Formula & Space group & System & Method & Remark & Result & observed \\
\hline
Fe2VSe3 & Pmmn & - & r²SCAN+rVV10 & - & density 5.45 g/cm^3; energy relative to competing phases 101 meV/atom; crystal binding energy relative to isolated atoms 4.34 eV per atom; DOS at the Fermi level 0.30 per eV per atom & - \\
strontium ruthenium oxide SrRu$_2$O$_6$ & P$\bar{3}$1m & - & r²SCAN & - & K$_0$ 104 GPa & - \\
tantalum cobalt silicide TaCoSi & Pnma & - & r²SCAN & - & H adsorption energy (r2SCAN) -1.11 eV & - \\
NbW & Cmmm & (112) surface & r²SCAN+rVV10 & - & specific surface energy 3.50 J/m² & - \\
barium zinc germanide Ba$_3$ZnGe$_2$ & Pnma & - & r²SCAN+rVV10 & - & cell volume per atom 33.4 Å^3/atom & - \\
SnBr4 & P21/c & - & r²SCAN+rVV10 & - & density 4.11 g/cm^3; energy relative to competing phases -156 meV/atom; crystal binding energy relative to isolated atoms 2.62 eV per atom & density = 3.7 g/cm³ (298 K), cohesive energy = 2.28 eV per atom (heats of formation) \\
Cu$_4$Te$_3$Se & Pmn2$_1$ & - & r²SCAN & - & ΔH$_f$ -0.07 eV per atom & - \\
NiAs-type PtBi & P63/mmc & - & GGA-PBEsol & - & shear modulus μ 33 GPa; modulus of elasticity in tension 91 GPa & - \\
Tb4Co2C3 & P2/m & (10-3) surface & r²SCAN & - & specific surface energy 1.41 J/m² & - \\
RbSnIO$_6$ & P6$_3$22 & start: r²SCAN & GW (G₀W₀@r²SCAN) & - & calculated band gap 5.24 eV & - \\
intermetallic Pr$_7$ScNi$_8$Bi$_8$ & F$\bar{4}$3m & - & HSE & 4f levels left out & calculated band gap 0.35 eV & - \\
barium molybdenum nitride Ba$_3$MoN$_4$ & Pbca & - & HSE & - & calculated smallest direct gap 2.80 eV & - \\
intermetallic Ca$_3$Au$_2$Bi$_2$ (114) & Immm & - & r²SCAN & - & vacuum work function 3.75 eV & - \\
titanium antimonide Ti$_5$Sb$_3$ & Pnma & - & a learned potential, on slabs that it relaxed and DFT didn't & - & ⟨γ⟩_Wulff (MLIP-relaxed slabs, not DFT-relaxed) 1.435 J/m²; percentage area of the dominant form in the equilibrium habit, from slabs optimised with a machine-learned interatomic potential and not DFT 25 %; Wulff shape flatness (MLIP-relaxed slabs, no DFT relaxation) 1.13; Wulff shape elongation (MLIP-relaxed slabs, no DFT relaxation) 1.05; Wulff shape sphericity (MLIP-relaxed slabs, no DFT relaxation) 0.95 & - \\
lanthanum molybdenum oxide LaMoO$_4$ & C2/c & (010) slab & the study of adsorption in HSE06 (starting from r²SCAN's structures) & - & adsorption energy E$_{ads}$ of H$_2$O calculated with the HSE06 hybrid functional -0.84 eV & - \\
hafnium titanium oxide Hf$_3$TiO$_8$ & I$\bar{4}$2m & - & HSE06, of the electrons alone, at long wavelengths & - & birefringence Δn 0.107; refr. index 2.156 & - \\
Sr$_7$Al$_{16}$SnSi$_{16}$O$_{64}$ & P$\bar{3}$ & - & r²SCAN & - & ΔH$_f$ -3.21 eV per atom & - \\
Sc$_4$SiS$_2$ & Cmcm & - & r²SCAN & - & cell volume per atom 19.3 Å^3/atom & - \\
thorium iridium silicide ThIr$_2$Si$_2$ & P4/nmm & - & RPBE & +2.54 eV on another face & DFT-RPBE OOH adsorption energy 2.34 eV & - \\
hafnium titanium nitride HfTi$_2$N$_2$ & Immm & (103) slab & r²SCAN & - & specific surface energy 1.82 J/m² & - \\
perfluoropentacene (tetradecafluoropentacene) & P2$_1$/c & - & r²SCAN+rVV10 & - & ΔH$_f$ -0.69 eV per atom & - \\
tetragonal germanium(IV) oxide & - & - & HSE & - & bulk modulus calculated with the HSE06 hybrid functional 253 GPa; elastic shear modulus μ at the HSE06 level 151 GPa; E (HSE06) 377 GPa & bulk modulus = 247 GPa (powder, diamond-anvil X-ray diffraction), shear modulus = 150.8 GPa (rutile structure, 298 K, isotropic average), Young's modulus = 378 GPa (tetragonal, isotropic average) \\
ZnIn2GeN4 & I-42m & Ni on In's site & the study of a defect (r²SCAN, against HSE06's band edges) & - & defect formation energy at mid-gap under the most favorable growth conditions 2.35 eV & - \\
MgGaAlO4 & P4122 & Mg on Ga's site & the study of a defect (r²SCAN, against HSE06's band edges, with one trapped carrier's self-interaction removed) & - & defect formation energy at mid-gap under the most favorable growth conditions 0.39 eV & - \\
intermetallic TmNiSn & Pnma & - & r²SCAN+rVV10 & - & shear modulus μ 49 GPa; modulus of elasticity in tension 128 GPa & - \\
rhombohedral BiAlO$_3$ & - & - & r²SCAN & - & ΔH$_f$ -2.26 eV per atom & - \\
niobium nitride Nb$_2$N$_3$ & Pnma & - & r²SCAN & - & mean E$_{vac}$ for a set of vacancies 1.54 eV & - \\
intermetallic YSc$_5$Pd$_6$ & P4/mmm & - & r²SCAN & - & net magnetization 0.00 μB/atom & - \\
zirconium nitride Zr$_3$N$_2$ & R$\bar{3}$c & - & r²SCAN & - & density 6.93 g/cm^3; energy relative to competing phases 31 meV/atom; crystal binding energy relative to isolated atoms 6.90 eV per atom; DOS at the Fermi level 0.38 per eV per atom & - \\
yttrium(II) oxide (YO) & R$\bar{3}$m & - & r²SCAN & - & density 4.82 g/cm^3; energy relative to competing phases 88 meV/atom; crystal binding energy relative to isolated atoms 6.62 eV per atom; DOS at the Fermi level 0.18 per eV per atom & - \\
iron zirconium nitride FeZr$_{23}$N$_{12}$ & Pmm2 & - & GGA-PBEsol & - & density 6.92 g/cm^3; energy relative to competing phases 81 meV/atom; DOS at the Fermi level 0.49 per eV per atom & - \\
cadmium beryllium telluride CdBe$_4$Te$_5$ & I$\bar{4}$m2 & Ag substitutional on Cd (AgCd) & r²SCAN+rVV10, against HSE06's band edges & - & defect acceptor level above the valence band edge 0.26 eV; deepest defect transition level, from the nearer of the VBM and CBM 0.26 eV & - \\